Simulation summary

When NaYSnF6 (P3, no. 143) is calculated with DFT-r2SCAN, the calculated VBM–CBM gap is 4.1 eV.

We ran DFT-r2SCAN on TiVRe2 (Fm-3m) and found that its magnetic moment is 0.0 μ_B/atom.

We ran DFT-r2SCAN on CaCd2P2 (P-3m1, no. 164) and found that its optical dielectric constant calculated with r2SCAN is 9.92.

We ran DFT-r2SCAN on Tl3Bi3Te2Se4 (P-3m1, no. 164) and found that its average volume per atom is 32 Å^3/atom.

We ran DFT-r2SCAN on calcium chloride iodide (P2_13, no. 198) and found that its average volume per atom is 32 Å^3/atom.

When Na2MgSnS4 (P2/m, no. 10) is calculated with the Wannier-Mott model (on r2SCAN's masses and permittivity) (remark: by the Wannier-Mott model), the calculated exciton binding energy included in the optical gap is 0.10 eV.

We ran DFT-r2SCAN on Pd2SnPo (P-6m2, no. 187) and found that its average volume per atom is 22 Å^3/atom.

When CuInSi2As4 (I-4, no. 82) is calculated with a calculation of effective masses (r2SCAN on HSE06's structure, without spin-orbit coupling), the average effective mass of holes is 0.41 m_0, the conduction-band density of states effective mass is 0.32 m_0, the effective electron mass m_n* in the direction of lowest mass is 0.16 m_0, the effective electron mass m_n* in the direction of largest mass is 0.24 m_0, the energy separation to the next conduction band at the CBM is 0.48 eV and the valence-band DOS effective mass is 0.51 m_0.

When LaAlGeH (P4/nmm, no. 129) is calculated with DFT-PBEsol, the room-temperature resistivity is 36 μΩ-cm.

When NaAuSi (Imm2, no. 44) is calculated with anisotropic Eliashberg theory in PBEsol, the superconducting critical temperature T_c (anisotropic Migdal–Eliashberg) is 0.0 K.

When GeMo2Te5 (P3m1) is calculated with HSE06 with spin-orbit coupling, the decrease in the HSE06 bandgap on including SOC is 0.35 eV.

When InTi4N3 (P63/mmc) is calculated with DFT-r2SCAN, the mass density is 6.12 g/cc, the formation energy with respect to competing phases is -14 meV/atom, the cohesive energy per atom is 6.03 eV atom⁻¹ and the N(E_F) is 0.23 per eV per atom.

When La2PI2 (P-3m1) is calculated with DFT-r2SCAN, the room-temperature resistivity is 55 μΩ-cm.

When barium orthoborate (R-3c, no. 167) is calculated with r2SCAN+rVV10, the effective mass of electrons is 0.89 m_0.

We ran r2SCAN+rVV10 on Rb2MgGeBr6 (P2_1/c, no. 14) and found that its ΔE_f is -1.5 eV atom⁻¹.

When RbSn2F5 (Fmm2, no. 42) is calculated with r2SCAN+rVV10, the ΔE_f is -2.6 eV atom⁻¹.

We ran DFT-r2SCAN on Li3Sn (R-3m, no. 166) and found that its magnetic moment is 0.0 μ_B/atom.

We ran a Pourbaix diagram (r2SCAN, with tabulated energies of ions and oxides) on CsCl-type LuPd (Pm-3m) (pH: 7) and found that its aqueous decomposition free energy ΔG_pbx at 0 V and pH 7 is 2.07 eV atom⁻¹, its mole fraction of constituent elements other than O and H leached or evolved as gas at 0 V, pH 7 is 50 % and its Pilling–Bedworth ratio for the O-containing solids formed at pH 7 and 0 V is 0.0.

When Sr2AlSbO6 (Fm-3m, no. 225) is calculated with DFT-r2SCAN, the magnetic moment is 0.0 μ_B/atom.

When Sc(CN2)F (C2/m, no. 12) is calculated with HSE06, of the electrons alone, at long wavelengths, the refractive index anisotropy (Δn) is 0.606 and the refractive index (RI) is 1.782.

When CaBr2O4 (C2/m, no. 12) is calculated with DFT-r2SCAN, the magnetic moment is 0.0 μ_B/atom.

When RhI2Cl (C2/m, no. 12) is calculated with r2SCAN+rVV10, the average volume per atom is 30 Å^3/atom.

We ran vdW-DF-cx on Ge2Sb2Te3Se2 (P-3m1) and found that its ΔE_f is -0.1 eV atom⁻¹.

We ran DFT-r2SCAN on AcTeS (I4/mmm, no. 139) and found that its magnetic moment is 0.0 μ_B/atom.